1. orthorhombic LiHS in Pmc2$_1$, orthorhombic, -1% uniaxial strain along [010]: HSE06@PBE computed energy gap 4.57 eV
2. monoclinic ordered Sc$_{0.625}$Al$_{0.375}$N in P2/m, monoclinic, Pm order with 54% unlike pairs: PBE+D2 (remark: doubtful: it includes the strain energy of another functional's geometry) enthalpy of formation -1.65 eV atom⁻¹
3. trigonal TaMoS$_3$Se in P3m1, trigonal, -0.8% biaxial strain in the (0001) plane: rev-vdW-DF2 lattice parameter a 3.253 Å, lattice parameter c 12.42 Å, volumetric mass density 6.595 g/cm³, average nearest-neighbor distance 2.459 Å, min. Ta–1NN distance 2.460 Å, largest Ta–ligand distance in the first coordination shell 2.463 Å
4. InGaSe2 in P-3m1, -2.4% biaxial strain in the (0001) plane: LDA V/N 24.7 Å^3/atom
5. InGe2SbS5, sheet: GLLB-SC directionally averaged hole effective mass (harmonic mean) 0.730 m_e
6. corundum-type In$_2$O$_3$, -1% biaxial strain in the (10-10) plane: PBE lattice parameter c 14.62 Å, volumetric mass density 7.020 g/cm³, average nearest-neighbor distance 2.146 Å, min. In–1NN distance 2.143 Å, largest In–ligand distance in the first coordination shell 2.297 Å, strain perpendicular to the (10$\bar{1}$0) plane 0.929 % [lab value: unstrained In2O3 (rhombohedral, R-3c): density 7.31 g/cm³ (calculated from the unit cell); unstrained In2O3 (α, corundum, R-3c): a = 5.487, c = 14.51 Å]
7. cubic HgSO$_4$ in F$\bar{4}$3m, cubic: PBE effective mass of electrons 0.44 m_e
8. tetragonal NaLiZnS$_2$ in I$\bar{4}$m2, tetragonal: WC enthalpy of formation -1.04 eV atom⁻¹
9. ScInAl2O6 in P-3m1, at 6 GPa: PBEsol lowest optical-branch frequency at the BZ center (negative for an imaginary mode) 112.7 cm-1, mean high-frequency relative permittivity 3.987
10. monoclinic YGa$_2$AlN$_4$ in Pm, monoclinic: PBE (remark: doubtful: it includes the strain energy of another functional's geometry) enthalpy of formation -0.85 eV atom⁻¹
11. orthorhombic CdIn in Pmmn, orthorhombic, -3% biaxial strain in the (001) plane: PBEsol (remark: doubtful) Fermi velocity averaged over the Fermi surface 11.44 10⁵ m/s, strain energy E$_s$ 4.431 meV per atom
12. ZnTe: PBE0@PBE computed energy gap 2.61 eV [lab value: band gap 2.25 eV (cubic, 300 K)]
13. CuAl2-type FeSn$_2$, no spin: PBEsol lattice parameter a 6.299 Å, lattice parameter c 5.376 Å, volumetric mass density 9.134 g/cm³, average nearest-neighbor distance 2.700 Å [lab value: FeSn2 (CuAl2 type, I4/mcm): a = 6.539, c = 5.311 Å]
14. tetragonal BaSe$_3$ in P$\bar{4}$2$_1$m, tetragonal, +0.75% biaxial strain in the (001) plane: vdW-DF-cx lowest optical-branch frequency at the BZ center (negative for an imaginary mode) 58.28 cm-1
15. tetragonal LiCoPO$_4$ in I$\bar{4}$, tetragonal: MS2 net magnetization 0.43 Bohr magnetons per atom [lab value: LiCoPO4 (olivine, orthorhombic, Pnma): saturation moment per atom 0.5143 μB (along b, pulsed-field magnetization)]
16. half-Heusler TmNiSb: r2SCAN net magnetization 0.62 Bohr magnetons per atom
17. trigonal TiW$_2$MoS$_8$ in P3m1, trigonal, -1.5% uniaxial strain along [11-20]: GFN1-xTB (tight binding) V/N 16.9 Å^3/atom
18. monoclinic In$_4$Al$_4$NP$_7$ in Cm, monoclinic: SevenNet-0 (machine-learned potential) enthalpy of formation -0.36 eV atom⁻¹
19. 4H diamond (C) in P63/mmc: non-SCC DFTB (tight binding) V/N 5.7 Å^3/atom [lab value: C (Fd-3m): volume 5.67 Å³/atom (323 K, diffraction)]
20. SnSi7 in Amm2: GFN1-xTB (tight binding) Voigt–Reuss–Hill shear modulus 39.51 GPa, isotropic Young's modulus in the Voigt–Reuss–Hill (VRH) scheme 101.8 GPa, Voigt-Reuss-Hill Poisson ratio ν$_{VRH}$ 0.288, empirically predicted hardness H$_V$ 5.966 GPa, polycrystalline longitudinal sound velocity 6.825 km s⁻¹, v$_t$ (polycrystal) 3.724 km s⁻¹
21. w-BN in P6$_3$mc, hexagonal, -2.4% biaxial strain in the (0001) plane: revPBE+D3 lowest optical-branch frequency at the BZ center (negative for an imaginary mode) 486.3 cm-1
22. monoclinic MoVSn$_2$Se$_8$ in Pm, monoclinic, +1.6% biaxial strain in the (001) plane, other dimensions held: rev-vdW-DF2 computed energy gap 0.00 eV
23. orthorhombic NaSrMnO$_3$ in Cmce, orthorhombic: r2SCAN net magnetization 0.67 Bohr magnetons per atom
24. hexagonal ZrN in P6$_3$/mmc, hexagonal, +1.5% uniaxial strain along [11-20]: AM05 computed energy gap 0.00 eV [lab value: unstrained ZrN (phase not stated): band gap 0 eV (metallic, no gap)]
25. La2FeCoSi2 in P-4m2: PET-OMat-S (machine-learned potential) elastic stiffness coefficient c$_{44}$ 29.58 GPa
26. tetragonal BaCaMn$_2$O$_6$ in P4/mmm, tetragonal, +1.5% biaxial strain in the (001) plane, other dimensions held: PBE (remark: not the ground state) largest single-site spin moment (m$_{max}$) 2.474 μB, strain energy E$_s$ 5.820 meV per atom, half-trace of the in-plane stress tensor (compression negative) 5.106 GPa
27. Co3NiSi8 in Pmmm, +3% uniaxial strain along [001], other dimensions held: GFN1-xTB (tight binding) strain energy E$_s$ 7.647 meV per atom, uniaxial stress (+ tensile, − compressive) 5.513 GPa
28. monoclinic ordered Ge$_{0.25}$Si$_{0.75}$ in Cm, monoclinic: PBEsol (remark: doubtful) effective mass of electrons 0.29 m_e
29. BaSrRu2O6 in Imm2, +2.4% biaxial strain in the (001) plane, other dimensions held: PBE average nearest-neighbor distance 2.162 Å, min. Ru–1NN distance 2.037 Å, largest Ru–ligand distance in the first coordination shell 2.070 Å
30. trigonal Mo$_2$Re$_2$SSe$_7$ in P3m1, trigonal, at 6 GPa: r2SCAN+D3(BJ) ΔV/V$_0$ -8.983 %
31. tetragonal MgCuAsCl in I$\bar{4}$m2, tetragonal: PET-MAD-S 1.6 (machine-learned potential) V/N 19.4 Å^3/atom
32. Co2Pt5NiSi8 in Cm, -1% uniaxial strain along [100]: PBEsol average DOS within approximately ±0.4 eV of the Fermi level 0.248 states/eV per atom, strain energy E$_s$ 0.886 meV per atom, uniaxial stress (+ tensile, − compressive) -2.061 GPa